Relaxed structures from a DFT study of interstitial Pt in Ga2O3 (R-3c)

They can include metastable forms and reference structures, such as a clean host or a free molecule. Learned potentials proposed many of the starting structures, and made any amorphous part.

A periodic cell (Ga32O48Pt, charge +1, atomic moments summing to 0.9 μB), relaxed in r2SCAN with forces of up to 0.13 eV/Å left:
81
Lattice="-4.9855 -8.6352 0 -9.971 0 0 -4.9855 -2.8784 -8.9624" pbc="T T T"
Ga -14.959 -8.649 -8.683
Ga -12.432 -4.335 -8.681
Ga -7.484 -4.327 -8.662
Ga -9.993 -8.629 -8.49
O -6.522 -5.85 -7.965
O -14.174 -7.071 -7.884
O -14.2 -4.447 -7.929
O -6.762 -2.71 -7.9
O -13.989 -10.061 -7.844
O -8.978 -10.074 -7.821
O -16.671 -8.769 -7.806
O -11.735 -8.756 -7.816
O -9.229 -7.054 -7.822
O -11.488 -5.768 -7.839
O -9.22 -4.443 -7.849
O -11.707 -2.761 -7.824
Ga -5.014 -2.879 -7.082
Ga -12.473 -7.19 -6.999
Ga -7.496 -7.204 -7.021
Ga -9.968 -2.864 -7.029
Ga -14.996 -5.761 -6.706
Ga -17.451 -10.078 -6.409
Ga -12.483 -10.052 -6.44
Ga -9.986 -5.734 -6.442
O -5.987 -4.166 -5.988
O -15.726 -10.191 -5.589
O -10.737 -10.177 -5.619
O -13.227 -8.475 -5.601
O -8.253 -8.502 -5.611
O -15.92 -7.178 -5.573
O -10.977 -7.169 -5.603
O -8.255 -5.904 -5.634
O -13.237 -5.811 -5.578
O -10.716 -4.168 -5.616
O -13.496 -2.878 -5.628
O -8.495 -2.83 -5.629
Ga -9.997 -8.601 -4.786
Ga -7.576 -4.285 -4.849
Ga -12.406 -4.234 -4.771
Ga -14.938 -8.654 -4.737
Ga -7.551 -7.262 -4.193
Ga -12.425 -7.211 -4.158
Pt -5.116 -5.372 -4.25
Ga -9.963 -2.865 -4.198
Ga -4.981 -2.721 -4.199
O -11.456 -8.667 -3.365
O -6.477 -8.622 -3.356
O -9.263 -7.315 -3.374
O -11.723 -5.611 -3.358
O -9.011 -4.301 -3.389
O -6.704 -3.027 -3.421
O -4.196 -1.232 -3.375
O -6.944 -5.672 -3.332
O -3.849 -4.035 -3.328
O -11.65 -2.964 -3.347
O -9.19 -1.372 -3.344
O -14.046 -7.552 -3.226
Ga -9.965 -5.745 -2.556
Ga -7.449 -1.469 -2.547
Ga -2.485 -1.422 -2.535
Ga -4.817 -6.024 -2.132
Ga -7.444 -4.356 -1.959
Ga -14.907 -8.76 -1.919
Ga -9.97 -8.636 -1.945
Ga -12.416 -4.285 -1.929
O -8.186 -2.788 -1.156
O -13.173 -8.813 -1.077
O -8.234 -8.773 -1.142
O -10.723 -7.081 -1.116
O -8.453 -5.772 -1.12
O -10.691 -4.476 -1.149
O -5.719 -4.524 -1.082
O -3.241 -2.741 -1.113
O -10.957 -1.474 -1.127
O -5.941 -1.477 -1.139
O -5.701 -7.197 -1.006
O -13.334 -5.73 -1.01
Ga -9.932 -2.902 -0.424
Ga -12.419 -7.237 -0.25
Ga -7.505 -7.217 -0.3
Ga -4.971 -2.907 -0.311
